Formula & Symmetry & System & Method & Remark & Highest-frequency Γ mode without LO–TO splitting [cm-1] & experiment \\
\hline
LaAuIn5 & P4/mmm & - & HSE06 & without LO-TO splitting & 150 & - \\
ordered PbSe0.5Te0.5 & Pmm2 & uniaxial strain ε = +2.4% along [010] & PET-MAD-S 1.6 (machine-learned potential) & without LO-TO splitting & 89 & - \\
Hg4S2SeTe & I-4 & - & LDA & without LO-TO splitting & 270 & - \\
Ni3Cu2Ge & Cmmm & - & r2SCAN & without LO-TO splitting & 277 & - \\
half-Heusler TiPtGe & - & +2% strain along the [001] axis, no transverse cell relaxation & PET-OMat-S (machine-learned potential) & without LO-TO splitting & 226 & - \\
CsClF6 & R-3m & uniaxial strain ε = +2% along [11-20] & PBEsol & without LO-TO splitting & 603 & - \\
Al2Tl2SSe3 & P3m1 & (0001)-plane biaxial strain: -2% & PBEsol & without LO-TO splitting & 398 & - \\
BrCl & Cmcm & (100)-plane biaxial strain: -1% & HSE06+D3 & without LO-TO splitting & 298 & - \\
CuGaI4 & I-4 & under 0.5 GPa pressure & r2SCAN & without LO-TO splitting & 213 & - \\
ZrAuZn4 & P6/mmm & - & SevenNet-l3i5 (machine-learned potential) & without LO-TO splitting & 217 & - \\
4H-Ge & - & uniaxial strain ε = -2.4% along [11-20] & GFN1-xTB (tight binding) & without LO-TO splitting & 239 & Ge (Fd-3m): highest zone-centre phonon = 300 cm⁻¹ (at room temperature, by Raman spectroscopy, on intrinsic Ge) \\
MgBeHg2S4 & I-42m & - & HSE06 & without LO-TO splitting & 485 & - \\
Cu2CdPbS2Se2 & Fmm2 & on the lattice of Cu2CdVS2Se2 & PBEsol & without LO-TO splitting & 354 & - \\
SrMn2P2 & P-3m1 & - & PBEsol & without LO-TO splitting & 388 & - \\
α-Ti & - & (10-10)-plane biaxial strain: -1.2% & HISS & without LO-TO splitting & 198 & - \\
CaCN2 & P6_3/mmc & - & r2SCAN & without LO-TO splitting & 2223 & CaCN2 (R-3m): highest zone-centre phonon = 2031 cm⁻¹ (powder, IR absorption) \\
CsGaTe2 & C2 & - & r2SCAN & without LO-TO splitting & 240 & - \\
Tl2GeClBr3 & Immm & - & rev-vdW-DF2 & without LO-TO splitting & 122 & - \\
LaYO2 & R-3m & - & PBEsol & without LO-TO splitting & 565 & - \\
Pt5Li & C2/m & - & r2SCAN & without LO-TO splitting & 416 & - \\
TiNb2RuN2 & Imm2 & - & SevenNet-0 (machine-learned potential) & without LO-TO splitting & 522 & - \\
Sc2InYN4 & R3m & - & r2SCAN & without LO-TO splitting & 624 & - \\
PbSbO2Br & I4mm & - & r2SCAN & without LO-TO splitting & 429 & - \\
Cd4HgSTe4 & R3m & - & Stillinger-Weber (force field) & without LO-TO splitting & 331 & - \\
Sc2O2S & P-3m1 & uniaxial strain ε = -3% along [0001] & PBEsol & without LO-TO splitting & 517 & - \\
Ba4Hf3O10 & I4/mmm & shear strain of +1.5% between the [100] and [001] directions & r2SCAN & without LO-TO splitting & 709 & - \\
Ca2Au2SeTeF2 & P4mm & - & SevenNet-0 (machine-learned potential) & without LO-TO splitting & 268 & - \\
Ti2RuRh & Fm-3m & - & r2SCAN & without LO-TO splitting & 259 & - \\
Rb2TlI3 & Immm & -1.5% biaxial strain in the (001) plane & PET-OMat-S (machine-learned potential) & without LO-TO splitting & 86 & - \\
PbCl2 & P2_1/m & (100)-plane biaxial strain: +0.5% & SevenNet-l3i5 (machine-learned potential) & without LO-TO splitting & 180 & - \\
LaNiSn & P6_3/mmc & - & PET-OMat-S (machine-learned potential) & without LO-TO splitting & 189 & - \\
Na4Au2PBi & Amm2 & - & LDA & without LO-TO splitting & 322 & - \\